cubic GaP
functional: DFT-LDA
V/N: 20 Å3/atom
measured: volume 20.24 Å³/atom (diffraction)

ordered In0.2Al0.8Sb in No. 8
functional: DFT (PBEsol)
remark: doubtful
effective mass of electrons: 0.21 m_e

YLuSi2O7 in No. 5, at 6 GPa
functional: HSE06 hybrid DFT
theoretical E_gap: 6.7 eV

MnPd3 in No. 221, on the lattice of MnNi3
functional: SevenNet-0 (machine-learned potential)
K_0: 563 GPa

RbAgO in No. 139
functional: DFT (PBE)
V/N: 26 Å3/atom
measured: volume 23.74 Å³/atom (diffraction)

ZrMoS4 in No. 187, -1.6% biaxial strain in the (0001) plane
functional: DFT-LDA
remark: without LO-TO splitting
ω_max(Γ): 441 cm⁻¹

zinc-blende GaSb in F-43m
functional: DFT (PBEsol)
remark: doubtful: the gap is so narrow that the bands may be crossed or inverted
theoretical direct gap E_g,dir: 0.067 eV
measured: band gap 0.8 eV (80 K, optical absorption edge)

MoReS4 in No. 187
functional: WC
D(E) averaged from about 0.2 eV below to about 0.2 eV above E_F: 0.560 states/eV per atom